Within SOGGA11, Zr4Pd4Cu4Ga2AlIn in I-42m is found to have an E<sub>f</sub> of -0.56 eV atom⁻¹. Sb<sub>2</sub>Te<sub>3</sub> in P-3m1 was studied in GW (G₀W₀@r2SCAN), where its calculated minimum vertical band gap equals 0.629 eV. Within DFT-PBEsol, Na<sub>2</sub>CdBr<sub>4</sub> in Cmmm is found to have a compression modulus of 15 GPa. Within hybrid DFT (HSE06), L10 AuCu in P4/mmm (remark: doubtful: it includes the strain energy of another functional's geometry) is found to have an E<sub>f</sub> of -0.07 eV atom⁻¹. When it is measured, the formation enthalpy is -18 kJ/mol (at 320 K, by liquid tin solution calorimetry). VMo<sub>3</sub>S<sub>7</sub>Se in P3m1 was studied in HSE06+D3(BJ) (remark: doubtful), where its calculated band-gap energy equals 0.28 eV. FeCoIn in I4mm was studied in DFT-PBEsol, where its E<sub>f</sub> equals 0.12 eV atom⁻¹. Within DD-RSH-CAM, Ge<sub>2</sub>HCl<sub>5</sub> in P2<sub>1</sub>/c is found to have a calculated minimum vertical band gap of 7.442 eV. CaCu<sub>2</sub>Sn<sub>2</sub> in I4/mmm was studied in DFT-PBEsol, where its density equals 6.430 g cm⁻³, its mean nearest-neighbour distance equals 2.726 angstrom, its a-axis length equals 4.365 angstrom, its lattice parameter c equals 10.97 angstrom and its mean distance d<sub>avg</sub> of the 4 nearest atoms from the Cu site equals 2.560 angstrom. Within OFR2, InGaPSb in R3m (on the lattice of InAlPSb) is found to have a calculated band-gap energy of 0.00 eV. Within DFT (r2SCAN), Zn<sub>7</sub>CuO<sub>8</sub> in P4/mmm is found to have an E<sub>f</sub> of -1.41 eV atom⁻¹. RuIr<sub>4</sub>Ni<sub>5</sub> in P3m1 was studied in DFT-PBEsol, where its magnetic moment equals 0.22 μ_B/atom. Li<sub>4</sub>SiGeS<sub>6</sub> in P1 was studied in AM05 (remark: doubtful), where its harmonic mean of the directional hole effective masses equals 1.967 m_0.